When KRb2Ti3P3Br6 in P-62m is calculated with GGA-PBEsol, the calculated density is 3.594 g/cm3, the mean nearest-neighbor separation is 2.627 Å, the lattice parameter a is 7.235 Å, the c is 9.439 Å, the average distance from Rb to its 6 nearest neighbors is 3.268 Å and the average distance from K to its 6 nearest neighbors is 3.161 Å. Experimentally, CdTeMoO6 (P-421m) has a band gap of 3.59 eV (tetragonal). We ran GGA-PBE on CdTeMoO6 in P-421m and found that its calculated minimum direct energy gap is 3.191 eV. We ran HSE06@PBE on the (112̄0) surface of Cd₂SSe in P3m1 (6.4 Å thick layer) and found that its calculated band gap is 2.63 eV. When the (100) surface of NbW2 in I4/mmm (4.8 Å film) is calculated with GGA-PBE, the vacuum work function is 3.78 eV. We ran EAM (force field) on the (010) surface of Mo₂W₃ in Fmmm (8.9 Å thick layer) and found that its γ_surf is 2.41 J/m2. We ran MACE-MPA-0 (machine-learned potential) on Pd2Ni5IrSi8 in Cm and found that its E_form is -0.53 eV/atom. When the (111) surface of cubic PbF₂ (13.6 Å thick layer) is calculated with GGA-PBEsol, the ionisation energy is 6.56 eV. When SnZnTi₂ in Pmmm is calculated with PW91, the DOS within ~0.4 eV of EF is 0.769 states/eV per atom. We ran GGA-PBE on the (100) surface of Sn₄PbSe₅ in I4/mmm (4.2 Å thick layer) and found that its calculated band gap is 1.17 eV. When a sheet of BiSbSe2Te in C2/m (1 layer) is calculated with PBEsol+D3 (remark: doubtful), the mh* (harmonic average over directions) is 0.536 m₀. When the (010) surface of Ge₃Si₂C in Cm (7.2 Å thick layer) is calculated with r²SCAN, the ionisation energy is 4.98 eV. Experimentally, CdCl2 (R-3m) has a band gap of 6.4 eV (single crystal, near-normal-incidence reflectance). We ran r2SCAN+D4 on CdCl2 in R-3m and found that its calculated minimum direct energy gap is 4.323 eV. We ran GGA-PBEsol on a neutral In vacancy (next to 1 N) in In₄NP₂As in R3m (32-atom simulation cell, with respect to the elemental phases) (remark: doubtful: it includes the strain energy of another functional's geometry) and found that its energy of formation is 4.25 eV. We ran PBE+D3 on the neutral In self-interstitial in ZB InAs (32-atom cell, In-rich growth conditions) (remark: doubtful: it includes the strain energy of another functional's geometry) and found that its energy of formation is 2.47 eV. When neutral antisite Ge on the Si sublattice in Ge₅Si in P3m1 (24-atom cell, Si-rich growth conditions) is calculated with GGA-PBE (remark: doubtful), the energy of formation is -0.12 eV. We ran GGA-PBEsol on Pb4SnS3Te2 in Fmm2 and found that its calculated E_LUMO − E_HOMO is 0.142 eV. We ran GGA-PBEsol on the (101̄0) surface of Zr₃CN₂ in P3̄m1 (5.6 Å thick layer) and found that its vacuum work function is 3.57 eV. We ran GGA-PBEsol on the (110) surface of B2 WMo in Pm-3m (13.3 Å film) and found that its vacuum work function is 4.78 eV. When the (100) surface of Al₂Pt in I4/mcm (12.2 Å thick layer) is calculated with r²SCAN, the vacuum work function is 4.09 eV. When the (11-20) surface of PbSiC2 in P63mc (8.5 Å film) is calculated with GGA-PBE, the mean nearest-neighbor separation is 1.951 Å, the film thickness (nucleus to nucleus) is 8.022 Å and the shortest interatomic contact is 1.772 Å. We ran DFT-LDA on Cd substituting for Ga (site 1 of 2) in In2GaN3 in P3m1 (1 in 6) and found that its lattice parameter a is 3.410 Å, its c is 16.64 Å, its average distance from the impurity site to the 4 nearest atoms is 2.251 Å and its per-atom volume change ΔV/V0 is 1.528 %. We ran r²SCAN on substitutional Ta on the W site in WO₃ in P4̄2₁m (dopant: Ta, 25%) (remark: doubtful: the moment doesn't fit the electron count, so bands are partly filled on this k-mesh) and found that its total spin moment ms of the cell is 0.778 μ_B and its largest atomic spin magnetic moment is 0.217 μ_B. We ran MACE-MPA-0 (machine-learned potential) on neutral antisite As on the In sublattice (next to 4 As) in Ga₂In₂PAs₃ in R3m (32-atom simulation cell, with respect to the elemental phases) and found that its energy of formation is 1.19 eV. We ran PET-OMAD-S (machine-learned potential) on neutral antisite Ag on the Al sublattice in AlAg in P6̄m2 (36-atom cell, Al-rich growth conditions) and found that its energy of formation is -0.09 eV.